Computed values

We ran HSE12 on Pt2Ga2Sn (space group P-3m1) (remark: without LO-TO splitting) and found that its highest optical phonon frequency at Γ is 224 cm-1.

We ran HSE06 on WNbSi4C6 (space group P3m1) (remark: doubtful: it includes the strain energy of another functional's geometry) and found that its E_form is 0.1 eV atom⁻¹.

When In3Al2P5 (space group R3m) is calculated with r2SCAN, the E_form is -0.5 eV atom⁻¹.

We ran r2SCAN on Cd1 S1 Se1 Zn1 (space group R3m, rhombohedral) (under +1.12% shear between [1-100] and [0001]) and found that its calculated bandgap energy is 1.3 eV. Experimentally, Cd0.5Zn0.5S0.5Se0.5 (wurtzite, P63mc) has a band gap of 2.43 eV (film, 300 K, optical transmission).

When intermetallic Ti3Ag3Ni2 (space group R-3m, rhombohedral) is calculated with SevenNet-l3i5 (machine-learned potential), the lowest optical phonon frequency at Γ (imaginary shown as negative) is -74.35 cm-1.

We ran PBEsol on delafossite LaCuO2 (+3% biaxial strain in (11-20), no Poisson relaxation) (remark: doubtful) and found that its direction-averaged hole mass mh (harmonic mean) is 2.112 m0.

When the tin silicide Sn9Si7 (space group P3m1, trigonal) ((0001) in-plane biaxial strain of +1.5%) is calculated with r2SCAN, the N(E) within ~0.4 eV of EF is 0.129 states/eV per atom, the E_strain is 4.568 meV atom⁻¹ and the direction-averaged in-plane stress σip (positive for tension) is 1.689 GPa.

We ran PBEsol on the titanium tungsten oxide TiWO5 (space group Pmc21, orthorhombic) (uniaxially strained by +1.5% along [100], zero transverse strain) and found that its electron band mass is 1.10 m0.

When LaH2Br (space group R-3m) (+2.25% shear strain between [11-20] and [0001]) is calculated with TASK, the electron band mass is 2.51 m0.

We ran HSE06+D3 on the mercury chloride HgCl2 (space group P-3m1, trigonal) and found that its ρ_calc is 5.695 g/cm³, its mean nearest-neighbor separation is 2.688 Å, its unit cell dimension a is 3.940 Å, its cell parameter along the c axis is 5.887 Å and its shortest Hg nearest-neighbor distance is 2.688 Å. Experimentally, HgCl2 (orthorhombic, Pnma) has a density of 5.6 g/cm³ (298 K).

We ran MACE-MPA-0 (machine-learned potential) on SrMg2Sb2O8 (space group R-3) and found that its bulk modulus B0 is 40 GPa.

When intermetallic CoSn2 (space group I4/mcm, tetragonal) is calculated with PBEsol, the atomic volume is 18 Å³ per atom. Experimentally, it has a volume of 18.42 Å³/atom (diffraction).

When the gold fluoride AuF3 (space group C2/m, monoclinic) (at the lattice parameters of CuF3) is calculated with vdW-DF-C09 (remark: doubtful: a missing or small moment may come from starting with too little spin, or none), the N(E) within ~0.2 eV of EF is 0.444 states/eV per atom.

We ran r2SCAN on InGa3Sb3As (space group R3m) (-1% uniaxial strain along [11-20]) and found that its atomic volume is 29 Å³ per atom.

We ran HSE06 on the magnesium lanthanum zirconium oxide MgLa2ZrO6 (space group R-3, rhombohedral) ((0001) in-plane biaxial strain of +0.5%) and found that its calculated bandgap energy is 6.1 eV.

We ran PBEsol on Ta2CrTe6 (space group C2/m) and found that its N(E) within ~0.2 eV of EF is 0.623 states/eV per atom, its degree of spin polarisation around EF is 14.11 % and its largest on-site spin moment is 3.325 Bohr magnetons.

When Pt5Se9Te (space group Cm) (-1.2% uniaxial strain along [001]) is calculated with GAM, the N(E) within ~0.4 eV of EF is 0.293 states/eV per atom.

We ran optB88-vdW on the rubidium potassium cadmium telluride RbKCdTe (space group F-43m, cubic) and found that its lowest optical phonon frequency at Γ (imaginary shown as negative) is 46.43 cm-1.

We ran PBEsol on intermetallic Sc2HfPd (space group P4/mmm, tetragonal) and found that its calculated bandgap energy is 0.0 eV.

When Cd1 Pb4 S2 Se3 (space group R3m, rhombohedral) is calculated with GW (G0W0 from r2SCAN), the calculated lowest direct bandgap is 0.861 eV.

When ZnV2O4 (space group I41/amd) (+1% biaxial strain in the (100) plane) is calculated with HSE06, the net spin moment is 0.0 μ_B/atom.

We ran AK13 on Al4 As4 B3 P3 (space group R3m, rhombohedral) (uniaxially strained by +1.5% along [0001]) and found that its calculated bandgap energy is 0.9 eV.

We ran PET-OMAD-S (machine-learned potential) on Ba4 I5 Sb1 (space group Immm, orthorhombic) (remark: without LO-TO splitting) and found that its highest optical phonon frequency at Γ is 114 cm-1.

We ran optB86b-vdW on intermetallic TiCoNiAl (space group P42/mmc, tetragonal) and found that its calculated bandgap energy is 0.0 eV.